Computed values

We ran GGA-PBEsol on NaPb₂GaO₄ [I-42m, tetragonal] (remark: doubtful) and found that its static ε_r is 18.

We ran GGA-PBEsol on ordered Cd₀.₅Zn₀.₅S [P-4m2, tetragonal] ((110)-plane biaxial strain: +1.6%) (remark: doubtful) and found that its static ε_r is 10.

When AlB₅N₆ [P3m1, trigonal] (pressurized to 9 GPa) is calculated with GGA-PBEsol, the static ε_r is 8.

When CaMg₂S₃ [C2/m, monoclinic] is calculated with GGA-PBEsol, the static ε_r is 15.

We ran GGA-PBEsol on CuCNTe [P6₃mc, hexagonal] and found that its static ε_r is 6.

When Mg10N4SeS3 [P1] is calculated with GGA-PBEsol (remark: doubtful), the static ε_r is 19.

We ran GGA-PBEsol on Na₄CdAs₂ [R-3m, rhombohedral] (remark: doubtful) and found that its static ε_r is 10.

We ran GGA-PBEsol on InAlZnO₄ [R3m, rhombohedral] (lattice fixed to that of InGaZnO₄) and found that its static ε_r is 11.

When ordered Ba₀.₅Sr₀.₅Cl₂ [P4/mmm, tetragonal] is calculated with GAM, the static ε_r is 8.

When GeSi5N8 [F-43m] is calculated with GGA-PBEsol, the static ε_r is 12.

We ran GGA-PBEsol on Mg₂Ge₂P₃As [C2, monoclinic] (remark: doubtful) and found that its static ε_r is 13.

We ran GGA-PBEsol on CdSnCl₆ [P312, trigonal] and found that its static ε_r is 12.

We ran GGA-PBEsol on MgCd₃SeTe₃ [Cm, monoclinic] (remark: doubtful) and found that its static ε_r is 10.

When KB₂AsO₆ [R-3, rhombohedral] is calculated with GGA-PBEsol, the static ε_r is 7.

We ran GGA-PBEsol on LuF₃ [Pm-3m, cubic] (uniaxial ε_[001] = +2.4%, ε_⊥ = 0) and found that its static ε_r is 7. Experiment gives unstrained LuF3 (Pnma) a static permittivity of 9.093 (along a, 295 K, polarized infrared reflectance).

When cubic double perovskite Ba₂UZnO₆ (ε_biax = +4.5% in the (001) plane, all other strains zero) is calculated with r²SCAN, the static ε_r is 81.